Simulation summary

crystal & space group & case & method & remark & result & lab value \\
\hline
Ca$_{2}$H$_{3}$PO$_{6}$ & P$\bar{6}$2m & - & r2SCAN & - & ΔH$_{f}$ -2.11 eV/atom & - \\
Sc$_{2}$O$_{2}$Se & I4/mmm & - & MACE-MPA-0 (machine-learned potential) & - & volume per atom 14.9 A^3/atom & - \\
AlKSTe & Pmm2 & pressure: 1.5 GPa & r2SCAN & - & longest K bond length in the first coordination shell 3.314 Å; change in cell volume -4.088 % & - \\
Cr3AlN & Pm-3m & - & MACE-MPA-0 (machine-learned potential) & without LO-TO splitting & highest-frequency Γ mode without LO–TO splitting 580 cm⁻¹ & - \\
ZrRuSi4 & Amm2 & - & PET-OMat-S (machine-learned potential) & - & volume per atom 15.0 A^3/atom & - \\
Zn$_{2}$MgO$_{3}$ & P3m1 & (0001)-plane biaxial strain: -1% & PBEsol & - & min. optical phonon freq. at Γ (imag. as negative) 53.53 cm⁻¹ & - \\
Ti$_{4}$CaSrPb$_{2}$O$_{12}$ & I4/mmm & - & LDA & - & density ρ 6.697 g cm⁻³; average nearest-neighbor distance 2.078 Å; lattice parameter a 5.453 Å; cell length c 15.43 Å; mean bond length between the Pb site and its 12 nearest neighbours 2.759 Å & - \\
burnt lime & - & - & revPBE+D3(BJ) & - & volume per atom 13.8 A^3/atom & volume 13.95 Å³/atom (298 K, diffraction) \\
Zn$_{2}$LiO$_{3}$ & C2/c & [010] axis strained uniaxially by -2.4% & PET-OMAD-S (machine-learned potential) & - & volume per atom 9.0 A^3/atom & - \\
Ti$_{2}$HfBa$_{3}$O$_{9}$ & P4/mmm & pressure: 9 GPa & LDA & - & electron effective mass m* 0.58 mₑ & - \\
alpha-manganese monotelluride & P6$_{3}$/mmc & - & PBE & not the ground state & volume per atom 22.8 A^3/atom & volume 24.89 Å³/atom (diffraction) \\
NaCrSe2 & R-3m & - & PBE & doubtful & hole conductivity effective mass (directional harmonic mean) 4.156 mₑ & - \\